Simulation summary

Bi2Ga4O9 (space group Pbam) by optB88-vdW => elastic constant C33 199 GPa, elastic constant C44 60.7 GPa, elastic constant C66 69.1 GPa
Fe2 Ge3 (space group P-4c2) by r²SCAN => net magnetic moment 0.00 μB per atom
B2 caesium chloride by RPBE => highest phonon at Γ with LO-TO splitting 129 cm⁻¹, LO phonon at Γ 129 cm⁻¹ [lab value: zone-centre LO phonon = 164 cm⁻¹]
Tl2Te3 (dithallium tritelluride) (space group Cc), structure from r2SCAN with the rVV10 vdW correction by B3LYP => computed band gap 1.14 eV [lab value: Tl2Te3 (C2/c): band gap = 0.68 eV]
TmAu2 (space group I4/mmm) by r²SCAN => lattice constant a 3.670 Å, lattice constant c 8.910 Å [lab value: a = 3.644, c = 8.896 Å (diffraction)]
Cs2 Ge3 Se8 Zn1 (space group P2_12_12_1) by HSE => computed least direct gap 2.47 eV [lab value: band gap = 2.31 eV (orthorhombic)]
Ba2TiO4 (space group P21/c) by PET-MAD (a learned potential that was trained on r2SCAN), at its own relaxed structure and not DFT's => volume 17.8 Å³ per atom [lab value: volume = 17.65 Å³/atom (diffraction)]
hexagonal terbium indate (space group P6_3cm) by r²SCAN => volume 14.1 Å³ per atom [lab value: volume = 14.14 Å³/atom (273 K, diffraction)]
Na2Te (space group Fm-3m) by RPBE => lattice constant a 7.456 Å [lab value: a = 7.31 Å (fluorite, X-ray diffraction)]
tetragonal spinel trimanganese tetroxide by revPBE => elastic constant C33 105 GPa, elastic constant C44 41.3 GPa, elastic constant C66 25.0 GPa
YAu2 (space group I4/mmm) by r2SCAN+rVV10, corrected for spin-orbit coupling => formation energy -0.91 eV per atom [lab value: formation enthalpy = -253.8 kJ/mol, or -0.8768 eV/atom (high-temperature direct synthesis calorimetry)]
δ′-LiAl3 (space group Pm-3m) by rVV10 => elastic constant C33 131 GPa, elastic constant C44 39.3 GPa, elastic constant C66 39.3 GPa
SmAlO3 (space group Pnma) by r²SCAN => formation energy -3.61 eV per atom [lab value: formation enthalpy = -1790 kJ/mol (perovskite, 298 K)]
WOF4 (tungsten oxide tetrafluoride) (space group P-1) by HSEsol (remark: it relaxed far from the starting structure) => formation energy -2.63 eV per atom [lab value: WOF4 (C2/m): formation enthalpy = -1394.4 kJ/mol (298.15 K)]
chalcopyrite TlCuSe2 by vdW-DF3-opt2 => formation energy -0.19 eV per atom [lab value: formation enthalpy = -0.2537 eV/atom (298 K, EMF with Cu4RbCl3I2 solid electrolyte)]
Ba2 In1 Sm1 Te5 (space group Cmc2_1) by vdW-DF-cx => lattice constant a 4.551 Å, lattice constant b 20.074 Å, lattice constant c 13.990 Å [lab value: a = 4.535, b = 20.151, c = 14.086 Å (153 K, diffraction, on the paper's own axes)]